Computed values

intermetallic HfFe4Pd (F-43m, cubic), +2.25% [110]/[001] shear strain | PBEsol | net spin moment 1.3 μB/atom
InGa3As2Bi2 (Amm2) | r2SCAN (remark: without LO-TO splitting) | top zone-centre optical mode 220 cm-1
Sn2Cd2Mg2Se5S (Cm, monoclinic) | mBEEF | mh* (harmonic average over directions) 0.483 mₑ
CoAsTe (Pmn2_1, orthorhombic), using the IrAsTe cell parameters | PBEsol | density of states N(E) averaged over approximately EF ± 0.2 eV 0.306 states/eV per atom
MoTaNbC3 (molybdenum tantalum niobium carbide) (P-3m1, trigonal) | HSE06 | volume per atom 11 Å³/atom
intermetallic Pt4InSn7 (P-43m, cubic) | r2SCAN | θD^el 212.0 K
ScSnTe (scandium tin telluride) (P4/nmm, tetragonal), (001) biaxial strain, ε = +1% | HSE06 | theoretical Eg 0.0 eV
CaMg2Se3 (calcium magnesium selenide) (Immm, orthorhombic), using the CaMg2S3 cell parameters | PBEsol | average nearest-neighbor distance 2.614 Å | ⟨d⟩ from the Se site to its 6 NNs 2.674 Å
Ti2NbGeSi5 (C2) | PET-MAD-S 1.6 (machine-learned potential) | lowest zone-center optical phonon frequency (negative if imaginary) 148.0 cm-1
wurtzite ZnTe (P63mc), +2.4% biaxial strain in the (10-10) plane, other dimensions held | HSE06 | theoretical Eg 1.9 eV [measured: ZnTe (P63mc): band gap 2.3 eV (nanostructure, micro-photoluminescence of single nanowires at room temperature)]
NbVRe2 (Fm-3m) | PBEsol | C44 124.5 GPa | directionally averaged bare plasma frequency 4.254 eV | orientationally averaged ρλ figure of merit 17.04 10⁻¹⁶ Ω m² | Hill-averaged Poisson ratio 0.290 | aggregate compressional wave velocity VP 5.758 km s⁻¹ | isotropic aggregate VS 3.131 km s⁻¹
intermetallic AgCuZn4 (C2/m, monoclinic) | r²SCAN+D3(BJ)-ATM | density of states N(E) averaged over approximately EF ± 0.2 eV 0.200 states/eV per atom
Pt4Sc4GdLaMg2 (C2/m, monoclinic) | PBEsol | average distance from La to its 14 nearest neighbors 3.318 Å | average distance from Gd to its 14 nearest neighbors 3.290 Å
cristobalite-type germania (P4_12_12, tetragonal), +3% equibiaxial strain in (110), other strain components zero | HSE06+BSE | electron–hole binding energy of the lowest direct excitonic state 0.959 eV | n(589 nm) with excitonic effects 1.749 [measured: unstrained GeO2 (quartz, P3121): refractive index 1.735]
Sr3GeO5 (P-43m, cubic), using the Ba3GeO5 cell parameters | HSE06 | theoretical Eg 3.5 eV
SrCaBr2 (R-3m), -1.5% uniaxial strain along [1-100] | r2SCAN | volume per atom 40 Å³/atom
Ge6SiO8 (F-43m, cubic) | LAK | theoretical minimum vertical band gap 3.062 eV
intermetallic Cu2AgZn (Pm, monoclinic) | PBEsol | aggregate compressional wave velocity VP 4.532 km s⁻¹ | isotropic aggregate VS 2.106 km s⁻¹ | θD^el 298.4 K
TaGe (tantalum germanide) (Cmcm, orthorhombic) | MS-B86bl | formation energy -0.1 eV/atom
gamma′-tetracobalt nitride, uniaxial strain ∥ [111]: -2% | PET-OMat-S (machine-learned potential) (remark: without LO-TO splitting) | top zone-centre optical mode 634 cm-1
ZrRhBi (F-43m) | PBEsol | formation energy -0.7 eV/atom
intermetallic MgPt (P4/mmm, tetragonal) | r2SCAN (remark: without LO-TO splitting) | top zone-centre optical mode 270 cm-1
InGaAlAs3 (indium gallium aluminum arsenide) (P3m1, trigonal) | PBEsol (remark: without LO-TO splitting) | top zone-centre optical mode 360 cm-1
SrW2O6 (strontium tungsten oxide) (C2/m, monoclinic), -1.5% equibiaxial strain in (001), other strain components zero | HISS+SOC | theoretical Eg 3.0 eV
RuPtGeSi (Pmc21) | PBEsol (remark: without LO-TO splitting) | top zone-centre optical mode 428 cm-1
CdCu4O5 (cadmium copper oxide) (I-4m2, tetragonal) | r2SCAN | volume per atom 12 Å³/atom
In3Ga3Al2P8 (indium gallium aluminum phosphide) (R3m, rhombohedral) | r2SCAN | volume per atom 22 Å³/atom
D019 SnTi3 | HSE12s | density of states N(E) averaged over approximately EF ± 0.2 eV 0.844 states/eV per atom
intermetallic Hf2CrMn3 (R-3m, rhombohedral), uniaxially strained by +1.5% along [1-100], zero transverse strain | PBEsol+DMFT | theoretical Eg 0.0 eV
La2PtCuN (P4/mmm) | PET-OMat-S (machine-learned potential) | volume per atom 20 Å³/atom
VTaHf2S4Se4 (C2/m, monoclinic) | PBEsol+SOC | theoretical Eg 0.0 eV
B3Al4P3As4 (R3m, rhombohedral) | r2SCAN | mh* (harmonic average over directions) 0.314 mₑ